Calculated properties

alpha-Ta5Si3 (I4/mcm) by PBE -> E_form -0.6 eV per atom; vs lab value: formation enthalpy = -334.9 kJ/mol
MnP-type CoP by vdW-DF-cx -> elastic tensor component C33 340 GPa, elastic tensor component C44 122 GPa, elastic tensor component C66 128 GPa
NdAlGe (I41md) by B3LYP -> V/N 23 Å^3/atom
Pb7Bi4Se13 (C2/m) by HSE06+D3 -> lattice parameter a 13.880 angstrom, unit cell dimension b 4.172 angstrom, c-axis lattice parameter 23.245 angstrom, β 96.80 degrees; vs lab value: a = 13.991, b = 4.262, c = 23.432 Å (300 K, on the paper's own axes)